As measured, TiSi2 (Fddd) has a volume of 14.14 Å³/atom (diffraction). C49-TiSi2 was studied in DFT (PBE), where its volume per atom equals 14.3 Å³/atom.